Q: What does DFT-r2SCAN give for OsWV (No. 164)?
A: The E_form is -0.13 eV/atom.

Task: estimate the DFT-PBE result for Pt3U3Sb4 (No. 220).
Answer: E_form -0.60 eV/atom

Task: estimate the DFT-HSE06 result for CaTlI3 (No. 221).
Answer: theoretical lowest direct bandgap 3.76 eV

Q: What does r²SCAN+rVV10 give for CsAs4O6F (No. 1)?
A: The E_form is -1.52 eV/atom.

Task: estimate the DFT-r2SCAN result for AuAgK2F8 (No. 69).
Answer: net magnetic moment μ 0.00 μ_B/atom

Task: estimate the r²SCAN+rVV10 result for In5CuPo8 (No. 111).
Answer: volume per atom 36.8 A^3/atom

Task: estimate the DFT-PBE result for IrRhEu2 (No. 38).
Answer: maximum local magnetic moment 6.65 μB, spontaneous magnetization 1.53 T, magnitude of the spin polarisation of the Fermi-level density of states 66 % and ferromagnetic stabilization energy relative to the lowest competing magnetic order 22 meV per magnetic atom

Task: estimate the r²SCAN+rVV10 result for MoCu2I2Cl3 (No. 38).
Answer: net magnetic moment μ 0.00 μ_B/atom

Q: What does DFT-r2SCAN give for Pd2ScB (No. 180)?
A: The E_form is -0.68 eV/atom.

Q: What does r²SCAN+rVV10 give for As4TeSe2 (No. 8)?
A: The net magnetic moment μ is 0.00 μ_B/atom.

Task: estimate the DFT-r2SCAN result for V2O5 (No. 164).
Answer: net magnetic moment μ 0.00 μ_B/atom

Task: estimate the DFT-r2SCAN result for PtScSi (No. 189).
Answer: E_form -1.16 eV/atom

Task: estimate the DFT-r2SCAN result for NpIrPtGaSi (Cmme).
Answer: volume per atom 17.9 A^3/atom

Task: estimate the DFT-PBE result for U2As3 (No. 62).
Answer: volume per atom 22.8 A^3/atom

Q: What does DFT-r2SCAN give for CrLuO3 (No. 62)?
A: The volume per atom is 10.6 A^3/atom.

Q: What does r²SCAN+rVV10 give for Ca3O5H4 (No. 164)?
A: The net magnetic moment μ is 0.00 μ_B/atom.

Task: estimate the DFT-PBE result for B4CN4 (Fmm2).
Answer: volume per atom 11.8 A^3/atom

Task: estimate the DFT-PBE result for KRhO2 (R-3m).
Answer: E_form -1.05 eV/atom

Q: What does r²SCAN+U give for MnCo3F12 (No. 15)?
A: The maximum local magnetic moment is 3.24 μB, the spontaneous magnetization is 0.00 T and the ferromagnetic stabilization energy relative to the lowest competing magnetic order is -114 meV per magnetic atom.

Task: estimate the DFT-HSE06 result for HgAcRbTe3 (No. 63).
Answer: theoretical lowest direct bandgap 1.77 eV

Q: What does DFT-PBE give for Li5CuBeO11 (No. 8)?
A: The maximum local magnetic moment is 0.34 μB, the spontaneous magnetization is 0.01 T, the magnitude of the spin polarisation of the Fermi-level density of states is 14 % and the ferromagnetic stabilization energy relative to the lowest competing magnetic order is -3 meV per magnetic atom.

Q: What does DFT-r2SCAN give for CaBi2 (I41/amd)?
A: The net magnetic moment μ is 0.00 μ_B/atom.

Task: estimate the r²SCAN+rVV10 result for ZrAg2Tl2Te4 (No. 21).
Answer: E_form -0.48 eV/atom

Q: What does DFT-r2SCAN give for Fe2RbF6 (No. 80)?
A: The density is 3.70 g/cm³, the E_coh per atom is 4.40 eV/atom and the total DOS at the Fermi energy is 0.65 per eV per atom.

Q: What does DFT-HSE06 give for Ba7Gd2O10 (R-3m)?
A: The E_form is -2.79 eV/atom.

Q: What does DFT-HSE06 give for K2PtH4 (I4/mmm)?
A: The theoretical electronic band gap is 3.74 eV.

Q: What does r²SCAN+D4 give for C2I5Cl9 (P1)?
A: The net magnetic moment μ is 0.00 μ_B/atom.

Task: estimate the DFT-PBE result for CoSn-type PbRh.
Answer: E_form -0.07 eV/atom
Measurements on PbRh (P6/mmm) find a formation enthalpy of -33 kJ/mol (high-temperature direct synthesis calorimetry).

Q: What does PBEsol+DMFT on the frontier bands at 600 K with U = 3.1 eV and J = 0.37 eV, paramagnetic give for VI3 (No. 193) (u: 3.1, j: 0.37, kelvin: 600)?
A: The band gap in the paramagnetic state (frontier-band DMFT) is 0.7 eV, the single-axis long-lived local moment of the paramagnetic phase with the frontier bands treated in DMFT is 2 μB and the instantaneous on-site magnetic moment along a single axis from dynamical mean-field theory applied to the frontier bands is 1.98 μB.
As measured, VI3 (phase not stated) has a band gap of 0.7 eV.

Q: What does DFT-r2SCAN give for NiCu4Ge2S7 (No. 5)?
A: The E_form is -0.42 eV/atom.

Task: estimate the DFT-r2SCAN result for CrBN2 (No. 166).
Answer: E_form -0.79 eV/atom

Q: What does r²SCAN+rVV10 give for RbOH·4H2O (No. 38)?
A: The theoretical lowest direct bandgap is 4.99 eV.